Calculated properties

When SbB3N4 in No. 187 is calculated with rev-vdW-DF2, the DOS within ~0.2 eV of E_F is 0.300 states/eV per atom.
When Sc2InGaO6 in P1 (P1 order with 57% unlike pairs) is calculated with GGA-PBE, the ΔE_f is -2.52 eV per atom.
When Pt2Pd2GeSi in Cm is calculated with GGA-PBE (remark: doubtful: it includes the strain energy of another functional's geometry), the ΔE_f is -0.55 eV per atom.
We ran r²SCAN on Hf3NbO8 in No. 115 (-0.8% (110) biaxial strain) (remark: doubtful: the average over energy may be far from the value at the Fermi level itself, and can even change the other way) and found that its DOS within ~0.4 eV of E_F is 0.258 states/eV per atom.
When alpha-strontium disilicide (+2.25% (001) biaxial strain) is calculated with GGA-PBEsol, the volume per atom is 23.3 Å3/atom. As measured, unstrained SrSi2 (P4332) has a volume of 23.04 Å³/atom (diffraction).
When TaGe2Sb in No. 160 is calculated with GGA-PBEsol, the ΔE_f is 0.18 eV per atom.
We ran PBE+D3(BJ) on TiReS2Se2 in No. 187 and found that its density is 6.589 g/cm3, its average nearest-neighbor distance is 2.467 angstrom, its cell length a is 3.329 angstrom, its c is 11.98 angstrom and its ⟨d⟩ from the Ti site to its 6 NNs is 2.530 angstrom.
We ran PET-OMat-S (machine-learned potential) on Mn2Co4GeSb in No. 166 (-3% (0001) biaxial strain) and found that its volume per atom is 12.2 Å3/atom.
We ran GGA-PBEsol on rutile titanium dioxide in No. 136 (-1.5% (001) biaxial strain) and found that its lowest zone-centre optic mode frequency (negative when imaginary) is 92.15 cm⁻¹.
When W2MoO9 in No. 65 (+2.4% (001) biaxial strain) is calculated with PET-OMat-S (machine-learned potential), the volume per atom is 16.2 Å3/atom.
When BaTaPO2 in No. 123 is calculated with GGA-PBEsol, the ΔE_f is -2.02 eV per atom.
When MoCrBi4 in No. 5 is calculated with revTPSS (remark: doubtful: it includes the strain energy of another functional's geometry), the ΔE_f is 0.38 eV per atom.